Pb2GaSbO6 (P4/mmm), biaxially strained by +1% in the (100) plane by PET-OMAD-S (machine-learned potential) => volume 12.7 Å³ per atom
Hg2SeTe (R-3m) by PBEsol => volume 25.0 Å³ per atom
HfNbSi4 (Amm2) by PET-OMAD-S (machine-learned potential) => volume 15.2 Å³ per atom
C (P43212) by CHGNet 0.3.0 (machine-learned potential) => volume 5.9 Å³ per atom [observed: C (Fd-3m): volume = 5.67 Å³/atom (303 K, diffraction)]
TaCo2Al (P4/mmm) by EAM (force field) (remark: doubtful: it relaxed to a cell whose proportions differ from the given one's by over 8%) => volume 14.1 Å³ per atom
wadsleyite (magnesium orthosilicate), uniaxial strain ε = -1% along [001] by rigid-ion Morse (force field) => volume 9.8 Å³ per atom [observed: unstrained Mg2SiO4 (Imma): volume = 9.61 Å³/atom (diffraction)]
MgZn2O3 (Cm) by SevenNet-0 (machine-learned potential) => volume 12.4 Å³ per atom
Zr2Ti2NbN5 (Immm), at a pressure of 16 GPa by SevenNet-l3i5 (machine-learned potential) => volume 10.4 Å³ per atom
Pt2S2SeTe (Cm), uniaxial strain ε = -1% along [100] by PET-OMat-S (machine-learned potential) (remark: doubtful: it relaxed to a cell whose proportions differ from the given one's by over 8%) => volume 21.8 Å³ per atom
WN (tungsten mononitride) (P63mc), biaxially strained by +3% in the (0001) plane by PET-OMAD-S (machine-learned potential) => volume 11.9 Å³ per atom [observed: unstrained WN (P-6m2): volume = 10.23 Å³/atom (diffraction)]
Sn3TlN (Pm-3m) by PBE => volume 23.6 Å³ per atom
Cs2PbF6 (Fm-3m), at a pressure of 0.5 GPa by PET-OMAD-S (machine-learned potential) => volume 21.2 Å³ per atom
Al2TaNbO8 (Immm) by MACE-MPA-0 (machine-learned potential) => volume 10.7 Å³ per atom
β-LiPb (Pm-3m) by r²SCAN => volume 22.1 Å³ per atom [observed: volume = 21.84 Å³/atom (diffraction)]
2H-tin disulfide (P-3m1), biaxially strained by -0.8% in the (0001) plane by r²SCAN+D3(BJ) => volume 22.8 Å³ per atom
Zn5Se4Te (I-4m2), biaxially strained by -2% in the (100) plane by SevenNet-0 (machine-learned potential) => volume 24.2 Å³ per atom